Simulation summary

- monoclinic UCd2O5 (C2/c), +2% biaxial strain parallel to (001): HISS+SOC (remark: doubtful) effective mass of electrons 8.16 m_0
- tetragonal LuRh2Ni (P4/mmm): PBEsol+DMFT calculated band gap E_g 0.00 eV
- trigonal ScTiPbN (P-3m1): r2SCAN formation energy per atom -1.20 eV per atom
- cubic Ba2ZrTaO6 (Fm-3m): HSEsol+SOC calculated band gap E_g 0.00 eV
- tetragonal Cs2CuF4 (I4/mmm): r2SCAN+SOC density of states within about 0.2 eV of the Fermi energy 0.061 states/eV per atom, largest single-site spin moment (m_max) 0.772 μB, largest magnitude of the atomic orbital moment μ_L 0.008 μB
- NbW3Se5Te3 (P3m1): LDA density of states within about 0.4 eV of the Fermi energy 0.267 states/eV per atom
- orthorhombic Ti2Ag3 (Cmcm): PET-OMat-S (machine-learned potential) (remark: without LO-TO splitting) maximum zone-center phonon frequency (no LO-TO splitting) 211 cm^-1
- Mn3Co4Sn (P4/mmm): r2SCAN (remark: doubtful) spin polarization ratio near the Fermi energy 51.99 %
- tetragonal Y2NiAl4Ge2 (I4/mmm), -3.6% biaxial strain parallel to (110): r2SCAN density of states within about 0.2 eV of the Fermi energy 0.325 states/eV per atom, E_strain 38.19 meV/atom, average in-plane stress (tensile positive) -9.863 GPa
- orthorhombic ordered Ge0.5Sn0.5S0.25Te0.75 (Pmmm): PBEsol mean atomic volume 26.5 A^3/atom
- monoclinic Fe2Pt3Pd2 (C2/m), 120-degree spiral spin configuration: AM05 largest single-site spin moment (m_max) 2.798 μB, total energy with respect to the ferromagnetically initialised state 168.9 meV per Fe atom
- hexagonal SrRuO3 (SRO) (P63mc), external pressure of 20 GPa: HSE06 calculated band gap E_g 0.00 eV; vs experiment: SrRuO3 (Pnma) at ambient pressure: band gap = 0 eV (a metal, no gap)
- Hf5Fe4Ga (P4/mmm): MACE-MPA-0 (machine-learned potential) mean atomic volume 16.1 A^3/atom
- monoclinic MnCoPd2Ni2 (P2/m), uniaxially strained by -0.75% along [010]: HSE06 (remark: doubtful) mean atomic volume 13.6 A^3/atom
- monoclinic ScBi2AlGaN5 (Cm), at the lattice parameters of ScIn2AlGaN5: r2SCAN calculated band gap E_g 0.00 eV
- palmierite-type strontium orthovanadate, +2% (10-10) biaxial strain, out-of-plane dimension fixed: PBEsol (remark: doubtful) direction-averaged hole mass m_h (harmonic mean) 2.077 m_0
- Co2PtCu2 (R-3m): PBEsol mass per unit volume 12.16 g/cc, mean nearest-neighbor separation 2.517 Å, lattice parameter along the a axis 2.590 Å, cell length c 31.03 Å, average of the 12 shortest interatomic distances from the Pt site 2.606 Å
- tetragonal Rb2UO4 (rubidium uranate) (I4/mmm): DD-RSH-CAM calculated minimum direct band gap 6.269 eV
- monoclinic NaTaI6 (C2/m), +2% biaxial strain parallel to (010): HSE06+D3 d_max from Na to its first coordination shell 3.498 Å, out-of-plane strain normal to (010) -0.982 %
- tetragonal Nb5Cu2 (I4/mmm): PBEsol density of states within about 0.2 eV of the Fermi energy 0.935 states/eV per atom
- CoMo2Si2 (C2/m): LDA density of states within about 0.2 eV of the Fermi energy 0.703 states/eV per atom
- orthorhombic Fe5Ru4Si3 (Imm2): optPBE-vdW (remark: doubtful: it includes the strain energy of another functional's geometry) formation energy per atom -0.26 eV per atom
- tetragonal PbZnSbF (P4/nmm): HSE03 calculated band gap E_g 0.00 eV
- trigonal SiC (silicon carbide) (P3m1): PBEsol direction-averaged hole mass m_h (harmonic mean) 0.567 m_0; vs experiment: SiC (4H, P63mc): hole mass = 1 m_e (density-of-states)